First-principles data

| Compound | Space group | measured | Method | Remark | Local spin moment on Mn [Bohr magnetons] |
|---|---|---|---|---|---|
| BaMn₂Sb₂ | I4/mmm | ordered moment = 3.83 μB (for Mn, at 6 K, by neutron diffraction, on a single crystal) | MS2 | - | 3.98 |
| manganese germanium phosphide chalcopyrite | - | - | PBE+D3 | D3 may have made this false | 3.23 |
| barium manganese trioxide (BaMnO₃) | P6₃mc | BaMnO3 (P63/mmc): ordered moment = 1.31 μB (for Mn, 1.7 K, neutron powder diffraction) | BLYP | - | 2.25 |
| BiMn₂O₅ | Pbam | - | DFT-LDA | - | 2.73 |